With PET-MAD-S 1.6 (machine-learned potential), we obtain for MgIn₂As₂ [R3̄m, no. 166] a formation enthalpy of -0.42 eV atom⁻¹.

Calculations on KScHf₂O₆ [P4/mmm, no. 123] with r²SCAN (remark: doubtful: it includes the strain energy of another functional's geometry) yield a formation enthalpy of -3.29 eV atom⁻¹.

With PBEsol, we obtain for Lu₂FeAlO₆ [I4/m, no. 87] (remark: not the ground state) a formation enthalpy of -2.76 eV atom⁻¹.

With PBE, we obtain for Y3MnCo2 [I41/amd] a formation enthalpy of -0.05 eV atom⁻¹.

Calculations on SrYPt₄C₄ [F222, no. 22] with PBE (remark: doubtful: it includes the strain energy of another functional's geometry) yield a formation enthalpy of 0.27 eV atom⁻¹.

With PBE, we obtain for Sr2ZrNbO6 [P4/mmm] (remark: doubtful: it includes the strain energy of another functional's geometry) a formation enthalpy of -2.99 eV atom⁻¹.

With RPBE, we obtain for MnRhNiGe [F4̄3m, no. 216] a formation enthalpy of -0.32 eV atom⁻¹.

With PBE+U, we obtain for EuPd₄C₄ [P4₂/nmc, no. 137] a formation enthalpy of 0.49 eV atom⁻¹.

Calculations on Sn6Ge2SSe5Te2 [Pm] with PBE (remark: doubtful: it includes the strain energy of another functional's geometry) yield a formation enthalpy of -0.31 eV atom⁻¹.

With r²SCAN, we obtain for LiAg₂Ga [Fm3̄m, no. 225] a formation enthalpy of -0.20 eV atom⁻¹.

With SCAN, we obtain for CsNaCl2 [Cmcm] (remark: doubtful: it includes the strain energy of another functional's geometry) a formation enthalpy of -2.16 eV atom⁻¹.

With LAK, we obtain for NaBiTi₂O₆ [C2/m, no. 12] (remark: doubtful: it includes the strain energy of another functional's geometry) a formation enthalpy of -2.65 eV atom⁻¹.

With PET-MAD-S 1.6 (machine-learned potential), we obtain for Al₄NPAs₂ [R3m, no. 160] a formation enthalpy of -0.59 eV atom⁻¹.

Calculations on AgPb₄Se₄S₄ [R3m, no. 160] with PBE yield a formation enthalpy of -0.06 eV atom⁻¹.

With LDA, we obtain for Pb₂Sb₂O₅ [P3̄m1, no. 164] (remark: doubtful: it includes the strain energy of another functional's geometry) a formation enthalpy of -1.09 eV atom⁻¹.

Calculations on Li3La [Fm-3m] with r²SCAN yield a formation enthalpy of 0.19 eV atom⁻¹.

Calculations on AlIn [P4/mmm, no. 123] with PBE yield a formation enthalpy of 0.17 eV atom⁻¹.

With LDA, we obtain for MgHgZn₂O₄ [Cm, no. 8] (remark: doubtful: it includes the strain energy of another functional's geometry) a formation enthalpy of -1.64 eV atom⁻¹.

Calculations on CSn₂SiO₈ [P3m1, no. 156] with SevenNet-0 (machine-learned potential) yield a formation enthalpy of -1.50 eV atom⁻¹.

Calculations on Ga₃AlP₃Sb [Pmm2, no. 25] with LDA yield a formation enthalpy of -0.31 eV atom⁻¹.

With MACE-MPA-0 (machine-learned potential), we obtain for Ta₆MnCoC₈ [C2/m, no. 12] a formation enthalpy of -0.27 eV atom⁻¹.

With PBE+U, we obtain for NaSbCrO₄ [P4₃22, no. 95] a formation enthalpy of -1.90 eV atom⁻¹.

With PBEsol, we obtain for In₄Al₃GaO₁₂ [R3, no. 146] (remark: doubtful: it includes the strain energy of another functional's geometry) a formation enthalpy of -2.21 eV atom⁻¹.

Calculations on YTaO4 [Cmmm] with PBE (remark: doubtful: it includes the strain energy of another functional's geometry) yield a formation enthalpy of -3.13 eV atom⁻¹. Experiment gives YTaO4 (M' monoclinic, P2/c) a formation enthalpy of -2067 kJ/mol (powder, 298 K, oxide melt solution calorimetry with literature oxide enthalpies).